C6H12N2O6P2Zn2 (P21/c): theory against experiment

### Volume
| source | value | notes |
|---|---|---|
| expt. | 9.27 Å³/atom | 150 K, diffraction |
| r²SCAN+rVV10 | 8.96 Å³/atom | calculated |